DFT results

1. Li2TlGaTe4 [I-4, No. 82], uniaxially strained by -1% along [001]: r²SCAN cell volume per atom 32.2 Å3/atom
2. RbKBr2 [Fm-3m], on the lattice of RbKCl2: SOGGA minimum optical phonon frequency ω_min at the Γ point (imaginary modes negative) 110.4 cm^-1
3. β1-Cu3Al [Fm-3m], -1% biaxial strain in the (111) plane: LDA density of electronic states g(E) within roughly 0.2 eV on either side of the Fermi level 0.249 states/eV per atom, mean magnitude of the group velocity on the Fermi surface 12.18 10⁵ m/s, elastic strain energy 3.410 meV per atom, mean in-plane stress σ∥ (positive = tensile) -4.887 GPa
4. TiNbIn [I4mm, No. 107]: GGA-PBEsol cell volume per atom 18.3 Å3/atom
5. Pb2MnO2Cl2 [I4/mmm, No. 139]: r2SCAN+rVV10 cell volume per atom 18.9 Å3/atom
6. K2NaLiSSe [Pmm2, No. 25], +1% (100) biaxial strain: vdW-DF-C09 elastic strain energy 0.854 meV per atom, mean in-plane stress σ∥ (positive = tensile) 0.536 GPa
7. GaAl2N3 [Immm], at 4 GPa: GGA-PBEsol minimum optical phonon frequency ω_min at the Γ point (imaginary modes negative) 199.6 cm^-1, Tr(κL)/3 at 300 K 29.30 W/m·K, mean κ_lat of the monoisotopic crystal at T = 300 K 29.52 W/m·K
8. Ba2Mg3Zn [R-3m]: GGA-PBEsol (remark: doubtful) resistivity ρ at 300 K 141.3 μΩ·cm
9. BeAg2TiSe4 [I-42m, No. 121], constrained to the BeAg2TiS4 lattice: DD-RSH-CAM theoretical bandgap 1.88 eV
10. NaKO [R3m]: GGA-PBEsol E_form -1.11 eV atom⁻¹
11. Sr2Au2PSb [Amm2, No. 38]: HSE12s theoretical bandgap 0.00 eV
12. Al4PtNi [Cmmm, No. 65]: PBEsol+DMFT largest paramagnetic-state d-shell local moment at long times 0.074 μ_B, largest equal-time local magnetic moment of any d shell 0.950 μ_B, quasiparticle mass renormalization 1.085
13. MgBeGe2As4 [I-4]: SCAN0 theoretical direct band gap 2.240 eV
14. In2Al2NP3 [Pmm2, No. 25], uniaxially strained by +1.5% along [010]: PET-OMAD-S (machine-learned potential) minimum optical phonon frequency ω_min at the Γ point (imaginary modes negative) 66.12 cm^-1
15. NiPt [R-3m, No. 166], +2.25% (10-10) biaxial strain: r²SCAN lattice parameter a 2.681 Å, c-axis lattice parameter 13.00 Å, crystallographic density Dx 15.33 g/cm3, mean nearest-neighbour (NN) spacing 2.671 Å, smallest first-neighbour distance of nickel 2.671 Å, d_max from Ni to its first coordination shell 2.760 Å
16. GaBP2 [P3m1, No. 156]: r²SCAN (remark: without LO-TO splitting) top zone-centre optical mode 741 cm^-1
17. AgCuF6 [P312, No. 149], shear strain of +1.2% between the [11-20] and [1-100] directions: PET-OMat-S (machine-learned potential) elastic strain energy 0.132 meV per atom, shearing stress 0.283 GPa
18. BeHgGeSe4 [I-4, No. 82]: r²SCAN E_form -0.46 eV atom⁻¹
19. SnSi3 [R-3m, No. 166], -1.5% (0001) biaxial strain: HSE12s theoretical direct band gap 1.081 eV, elastic strain energy 6.271 meV per atom, mean in-plane stress σ∥ (positive = tensile) -2.927 GPa
20. FeSb2 [I4/mcm, No. 140]: r2SCAN+rVV10 cell volume per atom 20.2 Å3/atom [expt.: FeSb2 (Pnnm): volume = 20.32 Å³/atom (diffraction)]
21. Cs3Ag2Cl2Br3 [I4/mmm, No. 139]: LDA E_form -1.45 eV atom⁻¹
22. Au2AgIn [I4/mmm, No. 139]: rMS-RPBEl (remark: doubtful: it includes the strain energy of another functional's geometry) E_form -0.15 eV atom⁻¹
23. BaSr3H4N4 [Imm2, No. 44]: r²SCAN static εr 13.4
24. Sc3ZnC [Pm-3m, No. 221]: r²SCAN (remark: doubtful: the average over energy may be far from the value at the Fermi level itself, and can even change the other way) density of electronic states g(E) within roughly 0.2 eV on either side of the Fermi level 1.188 states/eV per atom
25. Li2ClI [I-42d, No. 122], -3% (001) biaxial strain: HSE theoretical bandgap 5.62 eV
26. TiOsCoGa [F-43m, No. 216], constrained to the TiFeCoGa lattice: r²SCAN minimum optical phonon frequency ω_min at the Γ point (imaginary modes negative) 257.4 cm^-1
27. Zr2MoS6 [C2/m, No. 12]: optB88-vdW density of electronic states g(E) within roughly 0.2 eV on either side of the Fermi level 0.549 states/eV per atom, spin polarisation of the electronic states near the Fermi level 57.55 %, largest single-site spin moment (m_max) 1.284 μ_B
28. Ba2CN2Br2 [C2/m], -1% biaxial strain in the (001) plane: r2SCAN+D4 minimum optical phonon frequency ω_min at the Γ point (imaginary modes negative) 61.19 cm^-1, mean electronic dielectric constant ε∞ 3.210, n∞ (orientational average) 1.792
29. Sc2O3 [P6_3/mmc, No. 194]: GGA-PBEsol cell volume per atom 12.1 Å3/atom [expt.: Sc2O3 (Ia-3): volume = 11.96 Å³/atom (diffraction)]
30. Rh2In2Sn [P-3m1, No. 164], +3% (0001) biaxial strain: r²SCAN minimum optical phonon frequency ω_min at the Γ point (imaginary modes negative) 90.60 cm^-1
31. TaNbO2Br4I2 [Cm, No. 8]: SevenNet-l3i5+D3(BJ) (machine-learned potential) E_form -1.48 eV atom⁻¹
32. SbF3 [Ama2, No. 40], P = 2 GPa: HSE06+D3 b lattice parameter 7.188 Å, c-axis lattice parameter 4.773 Å, crystallographic density Dx 4.910 g/cm3, mean nearest-neighbour (NN) spacing 1.982 Å, smallest first-neighbour distance of fluorine 1.980 Å, d_max from F to its first coordination shell 1.990 Å [expt.: SbF3 (Ama2): a = 7.26, b = 7.46, c = 4.95 Å (diffraction, on the paper's own axes); SbF3 (orthorhombic, Ama2) at ambient pressure: density = 4.379 g/cm³ (294 K)]